Calculated properties

Within r²SCAN, GaAl3As4 (P3m1) is found to have a clamped-ion permittivity ε∞ computed with the r2SCAN functional of 8.74.
Within r²SCAN, dolomite-type BaSnB2O6 is found to have a clamped-ion permittivity ε∞ computed with the r2SCAN functional of 3.04.
CdHgO2 (R-3m) was studied in r²SCAN, where its clamped-ion permittivity ε∞ computed with the r2SCAN functional equals 5.14.
NiMgF6 (R-3) was studied in r²SCAN, where its clamped-ion permittivity ε∞ computed with the r2SCAN functional equals 2.98.
In the lab, CdI2 (phase not stated) shows an electronic permittivity of 4.6 (in the basal plane, infrared reflectivity). Within r²SCAN, 2H-CdI2 is found to have a clamped-ion permittivity ε∞ computed with the r2SCAN functional of 4.85.
ScTlSe2 (R-3m) was studied in r²SCAN, where its clamped-ion permittivity ε∞ computed with the r2SCAN functional equals 9.28.
Within r²SCAN, Cs3Li2F5 (I4/mmm) is found to have a clamped-ion permittivity ε∞ computed with the r2SCAN functional of 2.30.
Within r²SCAN, Ti5Li4O12 (C2/c) is found to have a clamped-ion permittivity ε∞ computed with the r2SCAN functional of 4.50.
BiPO4 (I41/amd) was studied in r²SCAN, where its clamped-ion permittivity ε∞ computed with the r2SCAN functional equals 3.93.
Within r²SCAN, YOCl (R-3m) is found to have a clamped-ion permittivity ε∞ computed with the r2SCAN functional of 3.26.
Within r²SCAN, MgZrTeO6 (P321) is found to have a clamped-ion permittivity ε∞ computed with the r2SCAN functional of 3.90.
Within r²SCAN, α-HfNBr is found to have a clamped-ion permittivity ε∞ computed with the r2SCAN functional of 4.92.
In experiments on CsLiMoO4 (F-43m), the electronic permittivity is 2.47 (from refractive indices by prism coupling, on a single crystal). Within r²SCAN, CsLiMoO4 (F-43m) is found to have a clamped-ion permittivity ε∞ computed with the r2SCAN functional of 2.46.
Within r²SCAN, Mo2AlRbO8 (P-3m1) is found to have a clamped-ion permittivity ε∞ computed with the r2SCAN functional of 2.87.
Within r²SCAN, HfNa2Br6 (R-3) is found to have a clamped-ion permittivity ε∞ computed with the r2SCAN functional of 3.27.
1T-GeI2 was studied in r²SCAN, where its clamped-ion permittivity ε∞ computed with the r2SCAN functional equals 7.43.